| Crystal | Symmetry | Theory | Volume [Å³/atom] | experiment |
|---|---|---|---|---|
| cubic Cu2ZrIn | Fm-3m, #225 | r2SCAN+rVV10 | 16 | volume = 16.15 Å³/atom (diffraction) |